Calculated properties

Q: What does hybrid DFT (HSE06) give for HgZn2Se2Te [Cm, monoclinic]?
A: The average volume per atom is 26.9 Å³/atom.

Q: What does DFT (r2SCAN) give for TiSiP [P4/nmm, tetragonal]?
A: The a-axis lattice constant is 3.387 Å, the lattice parameter c is 7.713 Å, the mass per unit volume is 4.014 g/cm³, the ⟨dNN⟩ is 2.503 Å, the minimum distance from Si to its nearest neighbors is 2.395 Å and the maximum distance from Si to its first-shell neighbors is 2.690 Å.

Q: What does r2SCAN+SOC give for C6H12AgN2O8 [P-1, triclinic] (at 4 GPa) (remark: doubtful: the average over energy may be far from the value at the Fermi level itself, and can even change the other way)?
A: The N(E) within ~0.4 eV of EF is 0.097 states/eV per atom.

Q: What does DFT (PBEsol) give for InTi4O3 [P63/mmc, hexagonal] (on the lattice of Ti4InN3)?
A: The compression modulus is 192 GPa.

Q: What does DFT (PBEsol) give for NiCoFe5 [R3m, rhombohedral] (+3% biaxial strain in the (10-10) plane) (remark: doubtful: the cells may be in different spin or electronic states, so their differences needn't come from the stated change)?
A: The magnetic moment per atom is 0.89 Bohr magnetons per atom.

Q: What does DFT (PBEsol) give for Au3LuAs2 [C2/m, monoclinic] (at 5 GPa)?
A: The a-axis lattice constant is 15.37 Å, the b-axis lattice constant is 4.236 Å, the lattice parameter c is 7.172 Å, the mass per unit volume is 13.60 g/cm³, the ⟨dNN⟩ is 2.575 Å and the minimum distance from Lu to its nearest neighbors is 2.794 Å.

Task: estimate the DFT (PBEsol) result for La4Pd3Li [Pmm2] (on the lattice of La4Au3Li).
Answer: N(E) within ~0.2 eV of EF 0.947 states/eV per atom

Q: What does DFT (r2SCAN) give for Sc2TiO5 [Cmcm] (+2.4% biaxial strain in the (001) plane, other dimensions held)?
A: The strain energy Es is 17.23 meV per atom and the avg. in-plane stress (+ = tension) is 9.027 GPa.

Task: estimate the DFT (PBEsol) result for RuLuBa2O6 [P4/mmm, tetragonal].
Answer: average volume per atom 14.1 Å³/atom
In experiments on RuLuBa2O6 (Fm-3m), the volume is 14.15 Å³/atom (diffraction).

Task: estimate the DFT (r2SCAN) result for Pb7SnS8 [Fm-3m].
Answer: calculated energy gap 0.21 eV

Q: What does rev-vdW-DF2 give for MgAl2SnO6 [P-3m1]?
A: The 589 nm reflectivity is 9.390 %, the n at 589 nm is 1.874, the 589 nm extinction coefficient is 0.115, the n at 193 nm is 2.125 and the 193 nm extinction coefficient is 0.337.

Task: estimate the SevenNet-0 (machine-learned potential) result for Mn3W4 [R-3m, rhombohedral].
Answer: lowest optical phonon frequency at Γ (imaginary shown as negative) 59.12 cm⁻¹

Task: estimate the DFT (PBEsol) result for SnGeSeTe [R-3m] (R-3m order with 25% unlike pairs) (remark: doubtful: the cells may differ in a second way, such as a distortion that only some of them made, so their differences needn't come from the stated change).
Answer: calculated energy gap 0.00 eV

Q: What does DFT (r2SCAN) give for Mo2W3Nb3 [Cmm2, orthorhombic]?
A: The a-axis lattice constant is 3.199 Å, the b-axis lattice constant is 4.536 Å, the lattice parameter c is 18.21 Å, the mass per unit volume is 12.85 g/cm³, the ⟨dNN⟩ is 2.748 Å and the minimum distance from Nb to its nearest neighbors is 2.775 Å.

Q: What does DFT (r2SCAN) give for GaSc3Se3S3 [R3, rhombohedral]?
A: The calculated lowest direct band-gap energy E_dir is 1.702 eV.

Task: estimate the MACE-MPA-0 (machine-learned potential) result for Ti2TaNbO8 [C222, orthorhombic].
Answer: average volume per atom 12.5 Å³/atom